LDA predicts that zinc-blende SiGe (at 4.5 gigapascals) has a Poisson's ratio (Hill average) of 0.258, a longitudinal speed of sound in a polycrystal of 6.655 km/s, a transverse speed of sound in a polycrystal of 3.800 km/s and an elastic Debye temperature of 462.3 K.
r2SCAN-L predicts that scheelite CaWO4 has a volume of 13.0 Å³ per atom. As measured, it has a volume of 13.04 Å³/atom (298 K, diffraction).